Computed values

r2SCAN run on YOs₂Si₂ (I4/mmm), (100) surface plane, film 8.2 angstroms in thickness finished: workfunction = 4.6 eV
HSE06 run on ordered Sr₀.₇₅Ca₀.₂₅F₂ (I4/mmm) finished: calculated largest E_g near the Fermi energy = 9.046 eV, calculated E_LUMO − E_HOMO = 9.046 eV
r2SCAN-L run on HfSbSe₄ (C2/m), two-dimensional (2D) nanosheet, 2 monolayers finished: calculated E_gap = 0.0 eV
r2SCAN run on tetragonal thallium monosulfide (I4/mcm), (100) surface plane, film 11.5 angstroms in thickness finished: mean NN distance = 2.752 angstrom, film thickness (nucleus to nucleus) = 10.37 angstrom, minimum distance between any two atoms = 2.532 angstrom
LDA run on TiPt₂S₂Se₄ (P3̄m1) (remark: doubtful: the average over energy may be far from the value at the Fermi level itself, and can even change the other way) finished: D(E) averaged from about 0.4 eV below to about 0.4 eV above E_F = 0.367 states/eV per atom
HSE06 run on SrCu₂Al₃ (Cmcm), Sn replacing Al (7-fold site), 1 of 12 replaced finished: substitution energy = 0.2 eV
r2SCAN run on titanium dioxide-II, Ag replacing Ti, 1 of 8 replaced finished: total magnetic moment per cell = 1 μ_B, maximum site-projected spin moment = 0.348 μ_B
HSE06 run on Zr2PdAu3 (P4mm), Cd substituting for Pd, 1 in 4 finished: D(E) averaged from about 0.4 eV below to about 0.4 eV above E_F = 0.335 states/eV per atom
LDA run on Sc₄CdGa₁₁ (Amm2), near configuration (remark: doubtful: it includes the strain energy of another functional's geometry) finished: pair interaction energy E_int (negative values indicate attraction) = -0.016 eV
MACE-MPA-0 (machine-learned potential) run on Ca2Pd2Bi (C2/c) finished: mean atomic volume = 24 A^3/atom
DD-r2SCANH run on RbCaH₂F (P4/mmm) finished: calculated largest E_g near the Fermi energy = 5.962 eV, calculated E_LUMO − E_HOMO = 5.962 eV
rev-vdW-DF2 run on Pd5Au7 (C2/m) finished: D(E) averaged from about 0.4 eV below to about 0.4 eV above E_F = 0.721 states/eV per atom
PBEsol run on LiEuPSe₄ (Ama2), neutral Eu vacancy, relative to the pure elements, supercell of 28 atoms finished: ΔE_f = 4.6 eV
r2SCAN run on scheelite-type zirconium silicate, La replacing Zr, 1 of 4 replaced finished: cell parameter a = 4.798 angstrom, c lattice constant = 10.97 angstrom, average distance from the dopant site to its 8 nearest neighbors = 2.429 angstrom, change in average atomic volume = 6.757 %
PBEsol run on InGa2AlS6 (C2/c), (001) surface, 12.4 Å film finished: electron affinity = 4.8 eV
r2SCAN run on ceria (CeO2) (Fm-3m), (110) surface, 9.5 Å film finished: E_vac − E_VBM = 5.0 eV; vs experiment: CeO2 (Fm-3m): ionisation energy = 8.1 eV (film, (100) face, photoelectron spectroscopy)